- BaRuZnP [P4/nmm], (100) surface, 4.0 Å film: r2SCAN+SOC vacuum work function 3.28 eV
- MgLa2Zn [Fm-3m], neutral Mg-on-La antisite, 32-atom cell: DFT (r2SCAN) average nearest-neighbor outward relaxation at the defect site -0.123 Å, max. displacement of host atoms 0.148 Å
- Rb2MnF5 [P4/mmm], neutral H_i defect, 32-atom host supercell: DFT (r2SCAN) (remark: doubtful) total magnetic moment per cell 0.018 μB, largest atomic spin magnetic moment 3.830 μB
- Sr3HfAl2O9 [P-3m1], neutral V_O defect (next to 1 Al and 1 Hf), 45-atom host supercell, chemical potentials taken from the elemental phases: DFT (PBEsol) (remark: doubtful: the cell isn't fully relaxed) E_f 0.23 eV
- Pb5Sn3S4Se4 [Pmm2], As substituting for S (site 3 of 4), 25% As: rev-vdW-DF2 calculated energy gap between occupied and unoccupied states 0.000 eV
- PtV2S6, W_V defect in a sheet, substitution level 1/6: DFT (PBEsol) vacuum work function 5.18 eV
- V2WSi6 [C222], neutral vanadium-on-Si antisite (10-fold site), 36-atom host supercell, chemical potentials taken from the elemental phases: vdW-DF2 (remark: doubtful: it includes the strain energy of another functional's geometry) E_f 0.66 eV
- (100)-oriented CsCo2S2 surface [I4/mmm], 5.6 Å slab: DFT (PBEsol) mean nearest-neighbour distance 2.384 Å, vertical distance between the film's topmost and bottommost nuclei 4.597 Å, shortest nearest-neighbor distance 2.058 Å
- (110)-oriented ordered In0.5Al0.5Bi surface [I-42d], 4.6 Å slab: sX-LDA ionization potential (IP) 4.82 eV
- TiCr2, film with its surfaces parallel to the (10-10) planes, around 8 angstroms thick, outermost chromium swapped out for iron: DFT (PBEsol) vacuum work function 4.11 eV
- Rh5NiIn6 [P2/m], (001) surface, 6.8 Å film: optB88-vdW (remark: doubtful: the k-mesh, or the interpolation on it, may be too coarse) vacuum work function 4.61 eV
- (100)-oriented Y2HfGa2 surface [P4/mbm], 10.9 Å slab: DFT (r2SCAN) γ_surf 1.72 J/m^2
- FeRhAl2 [P4/mmm]: BEEF-vdW (remark: doubtful: it includes the strain energy of another functional's geometry) ΔHf -0.71 eV atom⁻¹
- (311)-oriented L12 PtNi3 surface [Pm-3m], 6.5 Å slab: WC vacuum work function 4.68 eV
- HfScZnAl3 [R3m]: hybrid DFT (HSE06) calculated band-gap energy 0.00 eV
- (010)-oriented V2TiMoO8 surface [Cmm2], 9.9 Å slab: hybrid DFT (HSE06) electronic density of states near the Fermi level (within about 0.2 eV) 0.091 states/eV per atom, spin polarization P close to the Fermi level 100 %, largest atomic spin magnetic moment 1.560 μB
- In5NP4 [Cm], neutral In_i defect, 30-atom host supercell, chemical potentials taken from the elemental phases: LAK (remark: doubtful: it includes the strain energy of another functional's geometry) E_f 1.45 eV
- WSTe, 2D slab: LAK electron affinity 3.54 eV
- La2TiIr3Si4 [P-4m2], neutral V_Si defect (site 3 of 3), 30-atom host supercell: rev-vdW-DF2 electronic density of states near the Fermi level (within about 0.4 eV) 0.698 states/eV per atom
- AgIn5Se8 [P-42m]: DFT (r2SCAN) cell parameter a 5.839 Å, c lattice constant 11.95 Å, D_calc 5.353 g/cc, mean nearest-neighbour distance 2.591 Å, average distance from In to its 4 nearest neighbors 2.617 Å [expt.: a = 5.773, c = 11.584 Å (tetragonal P-42m, single crystal, 293 K, single-crystal XRD)]
- AgGaTe2 [I-42d], Mo_Ag defect, substitution level 1/8: hybrid DFT (HSE06) (remark: doubtful: it includes the strain energy of another functional's geometry) substitutional energy 3.49 eV
- Ni2SnSb [P-6m2], neutral Ni vacancy, 32-atom cell: DFT (r2SCAN) electronic density of states near the Fermi level (within about 0.4 eV) 0.473 states/eV per atom
- Sr3Pd3Si [P-1]: r2SCAN+D3(BJ)-ATM+SOC electronic density of states near the Fermi level (within about 0.4 eV) 0.435 states/eV per atom
- Cs3RbHg2Sn2 [Pm], K substituting for Rb, 1 in 4: DFT (r2SCAN) substitutional energy 0.04 eV